Relaxed structures from a DFT study of Pb on Dy's site in Dy2O3 (Ia-3)

They can include metastable forms and reference structures, such as a clean host or a free molecule. Learned potentials proposed many of the starting structures, and made any amorphous part.

A periodic cell (Dy31O48Pb, charge +1), relaxed in r2SCAN:
80
Lattice="0 0 -10.5989 0 10.5989 0 10.5989 0 0" pbc="T T T"
Dy 7.929 2.309 -10.594
Dy 2.661 2.999 -10.578
O 3.814 1.376 -9.554
O 6.801 3.927 -9.559
O 1.494 6.689 -9.555
O 9.135 9.256 -9.617
O 9.613 1.461 -9.259
O 1.046 3.814 -9.225
O 6.342 6.803 -9.235
O 4.228 9.105 -9.23
O 6.689 1.047 -9.106
O 3.926 4.254 -9.102
O 9.226 6.372 -9.106
O 1.341 9.615 -9.14
Dy 5.306 2.653 -8.289
Dy 0.007 7.93 -8.292
Dy 2.997 0.024 -7.94
Dy 2.311 5.308 -7.947
Dy 7.607 5.308 -7.95
Dy 8.288 10.592 -7.932
Dy 0.022 2.662 -7.603
Dy 5.287 7.946 -7.61
O 1.375 1.047 -6.787
O 9.232 4.256 -6.806
O 3.922 6.348 -6.791
O 6.67 9.555 -6.807
O 4.253 1.499 -6.674
O 6.347 3.809 -6.679
O 1.041 6.803 -6.673
O 9.549 9.102 -6.692
O 9.104 1.371 -6.372
O 6.789 6.676 -6.352
O 1.498 3.926 -6.347
O 3.794 9.232 -6.345
Dy -0.001 -0.001 -5.302
Dy 5.298 0 -5.303
Dy 2.653 2.312 -5.294
Dy 7.946 2.991 -5.312
Dy -0.001 5.298 -5.303
Dy 5.299 5.3 -5.302
Dy 2.651 7.607 -5.292
Dy 7.942 8.286 -5.309
O 6.802 1.366 -4.258
O 3.809 3.923 -4.253
O 9.1 6.671 -4.258
O 1.493 9.226 -4.231
O 1.047 1.495 -3.911
O 9.555 3.795 -3.929
O 4.249 6.789 -3.925
O 6.342 9.101 -3.931
O 3.927 1.042 -3.797
O 6.674 4.249 -3.812
O 1.364 6.343 -3.798
O 9.222 9.552 -3.816
Dy 5.307 2.651 -2.992
Dy 10.573 7.937 -3.002
Dy 2.309 0.007 -2.671
Dy 2.989 5.29 -2.654
Dy 8.284 5.292 -2.658
Dy 7.599 10.573 -2.663
Dy 10.59 2.668 -2.312
Dy 5.291 7.945 -2.316
O 9.256 0.983 -1.463
O 1.37 4.228 -1.498
O 6.669 6.343 -1.501
O 3.907 9.55 -1.498
O 6.37 1.495 -1.375
O 4.254 3.796 -1.369
O 9.551 6.784 -1.379
O 0.984 9.137 -1.345
O 9.101 3.909 -1.051
O 1.461 1.341 -0.986
O 3.795 6.672 -1.045
O 6.782 9.222 -1.049
Pb -0.001 0 -0.001
Dy 5.298 0.001 -0.004
Dy 5.297 5.299 -0.002
Dy 10.597 5.298 -0.002
Dy 7.936 7.599 -0.027
Dy 2.668 8.289 -0.008

A periodic cell (Dy31O48Pb, charge -1), relaxed in r2SCAN:
80
Lattice="0 0 -10.5989 0 10.5989 0 10.5989 0 0" pbc="T T T"
Dy 7.945 7.592 -10.587
Dy 2.665 8.256 -10.58
O 3.787 1.363 -9.56
O 6.78 3.924 -9.565
O 1.501 6.631 -9.563
O 8.969 9.132 -9.404
O 9.404 1.623 -9.152
O 1.049 3.779 -9.236
O 6.339 6.772 -9.226
O 4.304 9.098 -9.226
O 6.639 1.039 -9.109
O 3.933 4.253 -9.109
O 9.223 6.289 -9.111
O 1.457 9.396 -8.979
Dy 5.291 2.638 -8.302
Dy 10.576 7.93 -8.269
Dy 2.307 5.282 -7.963
Dy 7.605 5.278 -7.958
Dy 3.001 10.574 -7.952
Dy 8.264 0.018 -7.944
Dy 10.583 2.648 -7.607
Dy 5.319 7.945 -7.611
O 1.372 1.041 -6.822
O 9.221 4.255 -6.786
O 3.936 6.333 -6.812
O 6.673 9.552 -6.784
O 4.262 1.491 -6.676
O 6.342 3.788 -6.674
O 1.045 6.771 -6.678
O 9.56 9.095 -6.641
O 9.107 1.373 -6.305
O 1.5 3.925 -6.347
O 6.807 6.661 -6.346
O 3.823 9.212 -6.346
Dy 2.646 2.298 -5.318
Dy 7.955 2.99 -5.29
Dy 0.003 5.294 -5.308
Dy 5.302 5.293 -5.307
Dy 2.651 7.595 -5.324
Dy 7.96 8.289 -5.296
Dy 0.003 10.593 -5.306
Dy 5.302 10.593 -5.308
O 6.781 1.374 -4.27
O 3.798 3.927 -4.268
O 9.106 6.663 -4.266
O 1.499 9.213 -4.309
O 1.048 1.492 -3.97
O 9.561 3.818 -3.938
O 4.263 6.798 -3.94
O 6.343 9.096 -3.938
O 3.933 1.037 -3.831
O 6.669 4.254 -3.803
O 1.384 6.33 -3.829
O 9.233 9.547 -3.791
Dy 5.286 2.642 -3.004
Dy 0.021 7.937 -3.007
Dy 7.603 0.013 -2.664
Dy 2.999 5.31 -2.655
Dy 8.297 5.304 -2.651
Dy 2.341 10.568 -2.67
Dy 0.027 2.657 -2.346
Dy 5.312 7.949 -2.313
O 9.143 1.196 -1.641
O 1.383 4.294 -1.503
O 6.67 6.333 -1.505
O 1.204 8.963 -1.467
O 3.967 9.55 -1.507
O 6.299 1.488 -1.388
O 4.263 3.813 -1.389
O 9.556 6.809 -1.377
O 1.63 1.449 -1.205
O 9.104 3.959 -1.051
O 6.819 9.223 -1.054
O 3.824 6.663 -1.049
Dy 7.938 2.331 -0.034
Dy 2.657 2.993 -0.026
Dy 0.002 5.294 -0.007
Dy 5.301 5.293 -0.007
Pb 0 10.59 -0.01
Dy 5.303 10.592 -0.007

A periodic cell (Dy31O48Pb, charge -2, atomic moments summing to 0.5 μB), relaxed in r2SCAN with forces of up to 0.14 eV/Å left:
80
Lattice="0 0 -10.5989 0 10.5989 0 10.5989 0 0" pbc="T T T"
Dy 2.684 8.242 -10.555
O 6.771 3.932 -9.562
O 1.512 6.605 -9.559
O 3.778 1.367 -9.547
O 8.898 9.1 -9.276
O 1.062 3.769 -9.233
O 6.349 6.784 -9.233
O 4.312 9.106 -9.214
O 6.613 1.042 -9.097
O 9.327 1.657 -9.139
O 3.935 4.254 -9.11
O 9.227 6.283 -9.121
O 1.468 9.32 -8.945
Dy 5.286 2.638 -8.298
Dy 10.567 7.922 -8.249
Dy 2.311 5.277 -7.963
Dy 7.609 5.284 -7.97
Dy 2.971 10.562 -7.962
Dy 8.249 0.046 -7.923
Dy 10.571 2.639 -7.637
Dy 5.325 7.95 -7.611
O 1.375 1.053 -6.831
O 9.223 4.265 -6.786
O 3.94 6.333 -6.809
O 6.666 9.553 -6.769
O 4.262 1.49 -6.675
O 6.343 3.791 -6.669
O 1.048 6.762 -6.669
O 9.567 9.094 -6.622
O 9.115 1.387 -6.295
O 1.498 3.925 -6.347
O 6.809 6.66 -6.349
O 3.823 9.214 -6.336
Dy 0.009 0.002 -5.316
Dy 2.647 2.303 -5.323
Dy 7.961 2.99 -5.283
Dy 0.006 5.303 -5.299
Dy 5.307 5.298 -5.303
Dy 2.639 7.601 -5.316
Dy 7.962 8.298 -5.296
Dy 5.312 10.595 -5.298
O 6.793 1.367 -4.261
O 3.801 3.931 -4.268
O 9.102 6.676 -4.262
O 1.488 9.219 -4.318
O 1.052 1.504 -3.996
O 9.565 3.832 -3.942
O 4.26 6.801 -3.941
O 6.348 9.093 -3.924
O 3.941 1.039 -3.838
O 6.669 4.252 -3.8
O 1.377 6.34 -3.817
O 9.224 9.575 -3.849
Dy 5.293 2.631 -3
Dy 10.585 7.986 -2.96
Dy 2.361 10.559 -2.679
Dy 2.999 5.317 -2.649
Dy 8.307 5.305 -2.648
Dy 7.65 10.576 -2.613
Dy 0.056 2.676 -2.358
Dy 5.314 7.953 -2.303
O 9.11 1.324 -1.709
O 1.396 4.305 -1.494
O 6.685 6.339 -1.509
O 1.333 8.891 -1.502
O 3.987 9.559 -1.507
O 6.291 1.48 -1.381
O 4.273 3.814 -1.386
O 9.584 6.75 -1.385
O 1.668 1.461 -1.281
O 9.104 3.978 -1.041
O 3.841 6.658 -1.045
O 6.759 9.216 -1.025
Pb 10.431 10.42 -0.18
Dy 5.292 0.001 0
Dy 7.931 2.352 -0.042
Dy 2.648 2.964 -0.037
Dy 0.011 5.284 -0.001
Dy 5.312 5.302 -0.005
Dy 7.995 7.641 -0.025

A periodic cell (Dy31O48Pb, atomic moments summing to 0.9 μB), relaxed in r2SCAN:
80
Lattice="0 0 -10.5989 0 10.5989 0 10.5989 0 0" pbc="T T T"
Dy 2.658 3.001 -10.597
Dy 2.667 8.277 -10.594
O 3.799 1.373 -9.554
O 6.789 3.929 -9.558
O 1.496 6.662 -9.553
O 9.043 9.193 -9.499
O 9.495 1.554 -9.196
O 1.046 3.8 -9.227
O 6.339 6.79 -9.228
O 4.265 9.104 -9.226
O 6.661 1.047 -9.104
O 3.93 4.258 -9.101
O 9.222 6.332 -9.107
O 1.404 9.497 -9.047
Dy 5.296 2.648 -8.293
Dy 10.589 7.931 -8.28
Dy 2.307 5.297 -7.952
Dy 7.605 5.297 -7.951
Dy 3 0.004 -7.943
Dy 8.276 0.007 -7.933
Dy 0.004 2.658 -7.6
Dy 5.301 7.949 -7.609
O 1.373 1.047 -6.801
O 9.225 4.258 -6.794
O 3.927 6.345 -6.798
O 6.668 9.556 -6.793
O 4.257 1.5 -6.67
O 6.344 3.802 -6.673
O 1.042 6.79 -6.672
O 9.551 9.102 -6.665
O 9.103 1.375 -6.335
O 1.499 3.931 -6.342
O 6.794 6.671 -6.346
O 3.806 9.225 -6.343
Dy 5.298 0 -5.302
Dy 10.597 0 -5.301
Dy 2.648 2.308 -5.304
Dy 7.948 2.992 -5.299
Dy 5.298 5.298 -5.302
Dy 10.597 5.299 -5.302
Dy 2.649 7.606 -5.304
Dy 7.949 8.291 -5.301
O 6.789 1.373 -4.261
O 3.802 3.927 -4.257
O 9.097 6.667 -4.261
O 1.493 9.223 -4.27
O 1.046 1.497 -3.939
O 9.555 3.808 -3.933
O 4.254 6.795 -3.93
O 6.339 9.098 -3.934
O 3.929 1.043 -3.811
O 6.67 4.254 -3.806
O 1.372 6.34 -3.811
O 9.223 9.55 -3.802
Dy 5.296 2.65 -2.995
Dy 10.594 7.939 -3.004
Dy 2.991 5.302 -2.652
Dy 8.29 5.3 -2.651
Dy 2.321 10.591 -2.671
Dy 7.596 10.595 -2.662
Dy 0.006 2.668 -2.325
Dy 5.299 7.95 -2.31
O 9.191 1.103 -1.558
O 1.374 4.266 -1.497
O 6.667 6.34 -1.503
O 3.935 9.552 -1.499
O 6.33 1.494 -1.378
O 4.257 3.807 -1.376
O 9.55 6.799 -1.376
O 1.101 9.044 -1.409
O 1.553 1.405 -1.105
O 6.798 9.225 -1.05
O 9.101 3.936 -1.049
O 3.807 6.669 -1.045
Dy 5.299 -0.001 -0.002
Pb 10.596 -0.001 -0.004
Dy 7.929 2.322 -0.01
Dy -0.001 5.299 -0.003
Dy 5.298 5.299 -0.003
Dy 7.938 7.597 -0.006

A periodic cell (Dy31O48Pb, charge +1), relaxed in r2SCAN:
80
Lattice="0 0 -10.5989 0 10.5989 0 10.5989 0 0" pbc="T T T"
O 6.792 3.932 -9.557
O 1.492 6.692 -9.553
O 9.131 9.232 -9.554
O 3.745 1.352 -9.528
O 9.55 1.502 -9.23
O 1.038 3.815 -9.23
O 6.328 6.814 -9.228
O 4.235 9.14 -9.193
O 6.665 1.049 -9.11
O 3.924 4.248 -9.11
O 9.221 6.354 -9.094
O 1.415 9.604 -9.063
Dy 5.314 2.669 -8.305
Dy 10.596 7.94 -8.281
Dy 8.292 0.001 -7.951
Dy 2.307 5.301 -7.952
Dy 7.608 5.298 -7.953
Pb 2.998 10.597 -7.951
Dy 10.594 2.66 -7.623
Dy 5.312 7.929 -7.598
O 1.416 1 -6.841
O 9.22 4.247 -6.807
O 3.924 6.349 -6.792
O 6.665 9.549 -6.795
O 4.233 1.459 -6.711
O 6.327 3.784 -6.675
O 1.038 6.784 -6.672
O 9.55 9.098 -6.673
O 1.492 3.908 -6.351
O 3.747 9.246 -6.373
O 9.132 1.367 -6.347
O 6.793 6.666 -6.348
Dy 2.652 2.314 -5.284
Dy 7.954 2.985 -5.305
Dy 5.297 5.298 -5.297
Dy 10.593 5.29 -5.3
Dy 2.626 7.591 -5.293
Dy 7.953 8.281 -5.299
Dy 5.322 10.593 -5.285
Dy 10.597 10.572 -5.293
O 6.793 1.363 -4.266
O 3.802 3.922 -4.259
O 9.106 6.67 -4.254
O 1.496 9.22 -4.244
O 1.048 1.498 -3.955
O 9.548 3.799 -3.933
O 4.25 6.799 -3.931
O 6.34 9.104 -3.933
O 3.933 1.044 -3.814
O 6.671 4.249 -3.809
O 1.369 6.337 -3.807
O 9.23 9.553 -3.807
Dy 5.3 2.654 -2.991
Dy 10.597 7.942 -2.984
Dy 2.314 0.001 -2.653
Dy 7.615 0 -2.651
Dy 2.992 5.299 -2.652
Dy 8.285 5.3 -2.652
Dy -0.001 2.657 -2.319
Dy 5.3 7.946 -2.313
O 9.23 1.045 -1.498
O 1.369 4.262 -1.497
O 6.67 6.35 -1.495
O 3.932 9.555 -1.489
O 6.34 1.496 -1.372
O 4.25 3.801 -1.371
O 9.548 6.799 -1.37
O 1.048 9.101 -1.349
O 1.496 1.378 -1.06
O 9.106 3.929 -1.05
O 3.801 6.678 -1.045
O 6.793 9.236 -1.039
Dy 5.322 0.007 -0.02
Dy 10.595 0.026 -0.011
Dy 7.954 2.316 -0.004
Dy 2.626 3.007 -0.012
Dy 5.297 5.303 -0.007
Dy 10.592 5.309 -0.003
Dy 7.954 7.614 0
Dy 2.653 8.286 -0.019

A periodic cell (Dy31O48Pb, charge -1), relaxed in r2SCAN with forces of up to 0.10 eV/Å left:
80
Lattice="0 0 -10.5989 0 10.5989 0 10.5989 0 0" pbc="T T T"
Dy 7.951 2.295 -10.596
Dy 5.303 5.305 -10.59
Dy 5.313 10.571 -10.592
O 3.939 1.467 -9.717
O 6.807 3.92 -9.559
O 1.505 6.637 -9.564
O 9.067 9.214 -9.553
O 4.356 8.954 -9.331
O 9.571 1.488 -9.23
O 1.049 3.794 -9.225
O 6.377 6.766 -9.218
O 1.278 9.441 -9.209
O 6.695 1.032 -9.099
O 3.933 4.271 -9.1
O 9.236 6.321 -9.114
Dy 5.309 2.641 -8.304
Dy 10.584 7.925 -8.295
Dy 2.315 5.297 -7.947
Dy 7.609 5.297 -7.947
Pb 2.958 10.594 -7.948
Dy 8.302 10.597 -7.947
Dy 10.587 2.668 -7.6
Dy 5.308 7.955 -7.592
O 9.238 4.274 -6.783
O 3.933 6.326 -6.796
O 6.696 9.562 -6.796
O 1.278 1.149 -6.686
O 6.377 3.832 -6.678
O 1.049 6.801 -6.672
O 9.57 9.106 -6.666
O 4.361 1.649 -6.56
O 9.067 1.381 -6.342
O 1.506 3.957 -6.332
O 6.806 6.677 -6.337
O 3.934 9.134 -6.189
Dy 5.313 0.026 -5.305
Dy 10.585 0.022 -5.28
Dy 2.655 2.324 -5.287
Dy 7.947 3.002 -5.299
Dy 0.01 5.306 -5.296
Dy 5.302 5.29 -5.306
Dy 2.666 7.598 -5.288
Dy 7.951 8.301 -5.298
O 9.1 6.671 -4.256
O 1.492 9.232 -4.273
O 6.822 1.388 -4.231
O 3.812 3.937 -4.24
O 1.048 1.492 -3.883
O 9.563 3.804 -3.922
O 4.267 6.779 -3.92
O 6.363 9.107 -3.924
O 3.934 1.05 -3.78
O 6.677 4.26 -3.799
O 1.374 6.344 -3.792
O 9.226 9.551 -3.793
Dy 5.308 2.645 -2.981
Dy 0.004 7.951 -3.001
Dy 3 5.298 -2.65
Dy 8.299 5.298 -2.649
Dy 2.311 10.597 -2.647
Dy 7.611 10.597 -2.648
Dy 0.006 2.645 -2.297
Dy 5.309 7.95 -2.316
O 9.226 1.045 -1.505
O 1.373 4.254 -1.507
O 6.677 6.334 -1.498
O 3.934 9.544 -1.516
O 6.365 1.489 -1.375
O 4.268 3.819 -1.379
O 9.564 6.791 -1.375
O 1.049 9.101 -1.412
O 3.812 6.658 -1.057
O 6.822 9.207 -1.067
O 1.491 1.364 -1.023
O 9.099 3.923 -1.043
Dy 2.667 3 -0.011
Dy 0.009 5.289 -0.001
Dy 7.948 7.594 -0.001
Dy 2.655 8.27 -0.011
Dy 10.585 10.574 -0.018

A periodic cell (Dy31O48Pb, atomic moments summing to 0.9 μB), relaxed in r2SCAN:
80
Lattice="0 0 -10.5989 0 10.5989 0 10.5989 0 0" pbc="T T T"
O 3.859 1.413 -9.63
O 6.806 3.927 -9.557
O 1.501 6.664 -9.557
O 9.103 9.222 -9.554
O 4.307 9.03 -9.272
O 9.565 1.496 -9.23
O 1.048 3.804 -9.226
O 6.36 6.787 -9.22
O 6.687 1.04 -9.104
O 3.934 4.262 -9.105
O 9.235 6.337 -9.103
O 1.342 9.518 -9.142
Dy 5.318 2.656 -8.305
Dy 10.594 7.932 -8.284
Dy 2.316 5.298 -7.948
Dy 7.614 5.297 -7.948
Pb 2.989 10.596 -7.948
Dy 8.303 10.598 -7.948
Dy 10.594 2.663 -7.613
Dy 5.319 7.939 -7.592
O 1.343 1.077 -6.754
O 9.236 4.259 -6.793
O 3.934 6.334 -6.791
O 6.688 9.556 -6.793
O 6.36 3.809 -6.676
O 1.048 6.791 -6.67
O 9.564 9.1 -6.666
O 4.307 1.566 -6.624
O 9.104 1.374 -6.342
O 1.501 3.931 -6.34
O 6.806 6.669 -6.34
O 3.859 9.183 -6.266
Dy 5.324 0.01 -5.292
Dy 2.656 2.322 -5.279
Dy 7.955 2.994 -5.297
Dy 0.005 5.297 -5.295
Dy 5.307 5.293 -5.298
Dy 2.651 7.592 -5.289
Dy 7.956 8.288 -5.296
Dy 10.593 10.593 -5.282
O 9.108 6.669 -4.253
O 1.498 9.224 -4.255
O 6.813 1.376 -4.244
O 3.811 3.929 -4.248
O 1.05 1.494 -3.918
O 9.561 3.801 -3.927
O 4.262 6.788 -3.924
O 6.356 9.104 -3.927
O 3.938 1.048 -3.794
O 6.679 4.254 -3.801
O 1.376 6.34 -3.796
O 9.231 9.549 -3.797
Dy 5.31 2.651 -2.984
Dy 0.004 7.944 -2.99
Dy 3.002 5.298 -2.649
Dy 8.297 5.298 -2.649
Dy 2.317 10.598 -2.648
Dy 7.617 10.597 -2.648
Dy 0.005 2.652 -2.307
Dy 5.311 7.945 -2.313
O 9.232 1.046 -1.501
O 1.376 4.256 -1.502
O 6.679 6.341 -1.496
O 3.938 9.547 -1.503
O 6.357 1.491 -1.371
O 4.262 3.808 -1.373
O 9.562 6.793 -1.37
O 1.05 9.101 -1.38
O 6.813 9.22 -1.053
O 1.497 1.372 -1.042
O 9.107 3.926 -1.045
O 3.811 6.666 -1.05
Dy 10.592 0.003 -0.015
Dy 7.957 2.307 -0.001
Dy 2.651 3.003 -0.009
Dy 0.005 5.298 -0.001
Dy 5.307 5.303 0
Dy 7.955 7.602 -0.001
Dy 2.656 8.274 -0.018
Dy 5.323 10.587 -0.005

A periodic cell (Dy31O48Pb, charge -3), relaxed in r2SCAN:
80
Lattice="0 0 -10.5989 0 10.5989 0 10.5989 0 0" pbc="T T T"
Dy 5.275 0.012 -10.594
Dy 0.006 5.276 -10.589
Dy 5.313 5.323 -10.591
Dy 2.67 8.256 -10.524
O 6.761 3.94 -9.56
O 1.514 6.593 -9.563
O 3.773 1.383 -9.532
O 1.068 3.773 -9.218
O 6.344 6.789 -9.222
O 4.324 9.118 -9.206
O 8.868 9.095 -9.248
O 6.592 1.039 -9.085
O 9.245 1.759 -9.072
O 3.94 4.269 -9.096
O 9.223 6.283 -9.124
O 1.528 9.246 -8.841
Dy 5.284 2.646 -8.288
Dy 10.561 7.926 -8.234
Dy 2.312 5.285 -7.955
Dy 7.609 5.293 -7.971
Dy 2.97 10.57 -7.95
Dy 8.255 0.077 -7.929
Dy 10.569 2.651 -7.631
Dy 5.33 7.961 -7.607
O 1.382 1.069 -6.828
O 9.223 4.285 -6.766
O 3.936 6.343 -6.801
O 6.672 9.569 -6.764
O 4.268 1.505 -6.66
O 6.343 3.8 -6.663
O 1.04 6.761 -6.66
O 9.569 9.097 -6.627
O 9.118 1.396 -6.276
O 1.503 3.941 -6.332
O 6.805 6.665 -6.347
O 3.833 9.224 -6.316
Dy 0.011 0.007 -5.325
Dy 5.322 0.01 -5.288
Dy 2.645 2.314 -5.317
Dy 7.96 2.993 -5.27
Dy 0.009 5.313 -5.278
Dy 5.304 5.306 -5.296
Dy 2.629 7.61 -5.308
Dy 7.96 8.31 -5.302
O 6.787 1.379 -4.258
O 3.8 3.938 -4.257
O 9.092 6.686 -4.255
O 1.475 9.224 -4.318
O 1.038 1.516 -4.009
O 9.568 3.837 -3.928
O 4.253 6.806 -3.936
O 6.345 9.093 -3.915
O 9.202 9.603 -3.907
O 3.94 1.041 -3.84
O 6.664 4.254 -3.796
O 1.378 6.343 -3.812
Dy 5.293 2.63 -2.99
Dy 10.527 8.028 -2.933
Dy 2.366 10.562 -2.675
Dy 2.993 5.331 -2.639
Dy 8.309 5.299 -2.64
Dy 7.667 10.529 -2.573
Dy 0.076 2.672 -2.345
Dy 5.299 7.962 -2.291
O 9.096 1.351 -1.73
O 1.394 4.324 -1.483
O 6.685 6.346 -1.509
O 1.351 8.87 -1.506
O 3.973 9.571 -1.503
O 1.759 1.529 -1.356
O 6.282 1.477 -1.377
O 4.284 3.835 -1.376
O 9.602 6.693 -1.397
O 9.097 3.973 -1.031
O 3.837 6.673 -1.031
O 6.694 9.204 -0.998
Pb 10.259 10.259 -0.341
Dy 8.027 7.668 -0.073
Dy 7.926 2.366 -0.039
Dy 2.65 2.97 -0.031

A periodic cell (Dy31O48Pb, charge -3), relaxed in r2SCAN with forces of up to 0.12 eV/Å left:
80
Lattice="0 0 -10.5989 0 10.5989 0 10.5989 0 0" pbc="T T T"
Dy 2.694 8.22 -10.549
O 3.825 1.375 -9.581
O 6.755 3.935 -9.563
O 1.516 6.582 -9.568
O 1.028 3.817 -9.226
O 6.342 6.784 -9.234
O 4.32 9.111 -9.22
O 8.872 9.091 -9.212
O 6.59 1.032 -9.092
O 9.211 1.719 -9.106
O 3.92 4.248 -9.112
O 9.217 6.274 -9.125
O 1.501 9.202 -8.879
Dy 5.279 2.635 -8.305
Dy 10.544 7.901 -8.233
Dy 2.304 5.27 -7.966
Dy 7.608 5.277 -7.973
Dy 2.923 10.594 -8.017
Dy 8.228 0.052 -7.913
Dy 0.003 2.584 -7.686
Dy 5.319 7.957 -7.613
O 1.384 1.02 -6.784
O 9.228 4.256 -6.796
O 3.94 6.332 -6.812
O 6.66 9.547 -6.76
O 4.256 1.488 -6.69
O 6.342 3.787 -6.67
O 1.048 6.746 -6.665
O 9.563 9.079 -6.596
O 1.496 3.911 -6.354
O 9.12 1.38 -6.288
O 6.808 6.655 -6.347
O 3.813 9.22 -6.345
Dy 2.644 2.296 -5.331
Dy 7.966 2.987 -5.29
Dy 0.003 5.295 -5.307
Dy 5.303 5.294 -5.307
Dy 2.637 7.6 -5.323
Dy 7.961 8.292 -5.284
Dy 0.004 10.593 -5.309
Dy 5.303 10.592 -5.306
O 6.792 1.366 -4.268
O 3.797 3.932 -4.268
O 9.108 6.677 -4.26
O 1.484 9.208 -4.326
O 1.042 1.509 -4.019
O 3.945 1.039 -3.854
O 9.558 3.841 -3.95
O 4.263 6.8 -3.946
O 6.35 9.098 -3.923
O 6.665 4.254 -3.801
O 1.376 6.333 -3.818
O 9.22 9.571 -3.837
Dy 5.287 2.629 -3.001
Dy 10.596 8.008 -2.925
Dy 2.377 10.537 -2.7
Dy 2.997 5.311 -2.643
Dy 8.302 5.316 -2.648
Dy 7.684 10.587 -2.591
Dy 0.061 2.687 -2.381
Dy 5.325 7.952 -2.308
O 9.102 1.388 -1.736
O 1.389 4.313 -1.49
O 6.686 6.34 -1.503
O 1.396 8.866 -1.509
O 4.012 9.555 -1.522
O 1.731 1.495 -1.399
O 6.283 1.476 -1.392
O 4.264 3.805 -1.381
O 9.58 6.764 -1.389
O 3.85 6.652 -1.052
O 9.088 4.003 -1.045
O 6.772 9.211 -1.029
Dy 7.91 2.366 -0.064
Dy 2.592 2.915 -0.007
Dy 0.003 5.292 -0.007
Dy 5.303 5.295 -0.008
Dy 8.017 7.675 -0.014
Dy 5.301 10.594 -0.007
Pb 10.588 10.579 -0.021
